* WNiCuAl in P4mm: LAK DOS within ~0.2 eV of E_F 0.529 states/eV per atom, avg. Fermi velocity v_F 4.358 10⁵ m/s
* orthorhombic CuCl₂ (copper(II) chloride) in Pnnm, -2% (010) biaxial strain: LDA DOS within ~0.2 eV of E_F 0.913 states/eV per atom, maximum local spin moment 0.000 Bohr magnetons [experiment: unstrained CuCl2 (monoclinic layered, C2/m): ordered moment = 0.5 μB (for Cu, 2 K, neutron powder diffraction)]